Simulation summary

1. Sb4O5Br2 in P21/c: r2SCAN+rVV10 shortest Sb–O distance 1.92 Å, shortest Sb–Br distance 2.96 Å
2. Rb$_2$Se$_3$ in #36, electron transport: HSE06 + SOC maximum power factor per unit relaxation time (PF/τ) at room temperature 6.5 ×10¹⁰ W/(m K² s), maximum power factor per unit relaxation time (PF/τ) at 600 K 17 ×10¹⁰ W/(m K² s), maximum power factor per unit relaxation time (PF/τ) at 900 K 27 ×10¹⁰ W/(m K² s)
3. LaYO$_3$ in #11, electron transport: HSE06 + SOC thermopower S with 1e+18 carriers/cm³ at 900 K -579 μV/K, thermopower S with 1e+19 carriers/cm³ at 900 K -381 μV/K, thermopower S with 1e+20 carriers/cm³ at 900 K -193 μV/K, thermopower S with 1e+21 carriers/cm³ at 900 K -56 μV/K
4. SrFeF$_5$ in #15: r2SCAN+U constant-volume specific heat (Cv, 298 K) 0.631 J/g·K
5. Na2CrO4 in Cmcm: HSE06 hybrid DFT optical dielectric constant 2.69, real part of the refractive index 1.64, birefringence Δn 0.013, sub-gap reflectivity R 0.059, α$_{el}$ 8.14 Å³ per formula unit; vs lab value: refractive index = 1.765 (powder, at 589 nm, least principal value, grain immersion in white light)
6. Hf$_3$AlN in #63, temperature: 600 K: r2SCAN meta-GGA 3rd-order/2nd-order force ratio in percent for thermal displacements with classical statistics 18, percentage contribution of four-phonon processes to the scattering of heat-carrying phonons 17, coherence contribution to lattice thermal conductivity in percent 1
7. MgPtTeO6 in P42nm: r2SCAN meta-GGA (remark: without LO-TO splitting) ω$_{max}$(Γ) 781 cm-1
8. CaAgInF$_6$ in #102, valence-band holes: r2SCAN + SOC (remark: The holes are so heavy that they may hop rather than move in bands, which the calculation assumes) thermopower S with 1e+18 carriers/cm³ at 600 K 823 μV/K, thermopower S with 1e+19 carriers/cm³ at 600 K 625 μV/K, thermopower S with 1e+20 carriers/cm³ at 600 K 426 μV/K, thermopower S with 1e+21 carriers/cm³ at 600 K 222 μV/K